Calculated properties

trigonal AlGaInP₃ (space group P3m1)
functional: r²SCAN+D3(BJ)-ATM
formation enthalpy: -0.51 eV per atom

BiSbS3 (space group Pnma), sheet, 1 layer
functional: PBE+D3(BJ)
formation enthalpy: -0.30 eV per atom

tetragonal NiS (space group P4₂/mmc)
functional: PET-OMat-S (machine-learned potential)
formation enthalpy: -0.35 eV per atom
lab value: NiS (α): formation enthalpy -82 kJ/mol

MnFeCl4 (space group C2/m), sheet, 1 layer
functional: rev-vdW-DF2
formation enthalpy: -0.93 eV per atom

CsCl-type LaZn (space group Pm3̄m)
functional: PET-MAD-S 1.6 (machine-learned potential)
formation enthalpy: -0.32 eV per atom
lab value: formation enthalpy -59.99 kJ/mol (powder, 298 K, solution calorimetry in liquid tin)

monoclinic PdS₆Ta₂ (space group C2/m), nanosheet, 1 layer
functional: PET-MAD-S 1.6 (machine-learned potential)
remark: doubtful: it includes the strain energy of another functional's geometry
formation enthalpy: -0.99 eV per atom

monoclinic Co₂Fe₅ (space group C2/m)
functional: GGA-PBEsol
formation enthalpy: 0.00 eV per atom

orthorhombic BaO₆SrZr₂ (space group Pmn2₁)
functional: GGA-PBE
formation enthalpy: -3.29 eV per atom